First-principles data

[DFT-PBEsol] PtSi (Pm-3m): density = 13.08 g/cm³, mean distance to the nearest neighbour = 2.640 Å, lattice constant a = 3.048 Å, shortest distance from Pt to another atom = 2.640 Å [measured: PtSi (MnP type, Pnma): density 12.394 g/cm³ (X-ray density)]
[DFT-PBEsol] antiperovskite Cr3GaN (Pm-3m): volume = 10.8 Å³ per atom
[DFT-PBEsol] ZnB4In (Pmmm): energy of formation = 0.43 eV per atom
[rSCAN] Na3SbS4 (I-43m): volume = 23.0 Å³ per atom [measured: Na3SbS4 (P-421c): volume 23.39 Å³/atom (diffraction)]
[SevenNet-0 (machine-learned potential)] GeSc2Se2Te2 (Pmm2), +1.5% biaxial strain in the (010) plane: energy relative to the unstrained cell = 3.104 meV/atom, mean in-plane stress, positive in tension = 1.169 GPa
[DFT-PBEsol] Cs2TiCl3Br3 (R3m), at 3 GPa: lattice constant a = 7.022 Å, lattice constant c = 17.10 Å, density = 4.502 g/cm³, mean distance to the nearest neighbour = 2.636 Å
[SevenNet-0 (machine-learned potential)] tetragonal HfO2: energy relative to the fluorite structure = -25.09 meV/atom
[DFT-r2SCAN] InGa5P3As3 (P3m1), at 4.5 GPa: mean electron mass = 0.20 electron masses
[DFT-PBEsol] WMo5N6 (C2/m), +2% [001] uniaxial strain: density of states within about 0.4 eV of the Fermi level = 0.481 states/eV per atom, energy relative to the unstrained cell = 8.260 meV/atom, uniaxial stress, positive in tension = 13.65 GPa
[MACE-MPA-0 (machine-learned potential)] Mn2SnMoO7 (Cm) (remark: doubtful: it relaxed to a cell whose proportions differ from the given one's by over 8%): volume = 14.9 Å³ per atom
[DFT (LDA)] MoSSe (P-6m2), biaxial ε∥ = +1.5%, (0001) plane: energy relative to the unstrained cell = 6.408 meV/atom, mean in-plane stress, positive in tension = 3.752 GPa
[PET-MAD-S 1.6 (machine-learned potential)] Co2SbAsS2 (P21), biaxial ε∥ = +0.8%, (001) plane: energy relative to the unstrained cell = 1.848 meV/atom, mean in-plane stress, positive in tension = 2.315 GPa
[DFT-PBEsol] Gd2O3 (P-3m1), with the lattice vectors of Y2O3: net moment = 2.80 μB per atom
[DFT-PBE] 2H-CuInO2 (P63/mmc), pressurized to 8 GPa: volume = 13.3 Å³ per atom [measured: CuInO2 (R-3m) at ambient pressure: volume 13.60 Å³/atom (diffraction)]
[DFT (LDA)] ordered Si0.5Ge0.5 (P-6m2), biaxial ε∥ = -1.5%, (10-10) plane: energy relative to the unstrained cell = 6.206 meV/atom, mean in-plane stress, positive in tension = -3.215 GPa
[HSE06@PBE] NaAgBr2 (P4/mmm): calculated smallest direct gap = 3.816 eV
[MACE-MPA-0 (machine-learned potential)] ordered Sn0.5Ge0.5 (I-4m2): lowest optical phonon at the zone centre (negative if imaginary) = 41.46 cm⁻¹
[PET-OMat-S (machine-learned potential)] orthorhombic perovskite ScAlO3, biaxial ε∥ = +1.5%, (010) plane: volume = 9.7 Å³ per atom [measured: unstrained ScAlO3 (Pnma): volume 9.30 Å³/atom (293 K, diffraction)]
[DFT-r2SCAN] NaNiZrO4 (Imma): largest spin moment on one atom = 0.990 μB
[TPSS] TaNb2SbO10 (Pm) (remark: doubtful: it includes the strain energy of another functional's geometry): energy of formation = -2.25 eV per atom
[DFT-PBEsol] IrCoNi2Al4 (Pmmm): volume = 12.1 Å³ per atom
[DFT-r2SCAN] TiNi3Al2 (P-3m1): density of states within about 0.2 eV of the Fermi level = 0.340 states/eV per atom
[DFT-PBE] GeTiO3 (Amm2): volume = 12.6 Å³ per atom
[SevenNet-0 (machine-learned potential)] SiO2 (C2/c): energy of formation = -2.84 eV per atom [measured: SiO2 (alpha, P3121): formation enthalpy -910.94 kJ/mol (298 K)]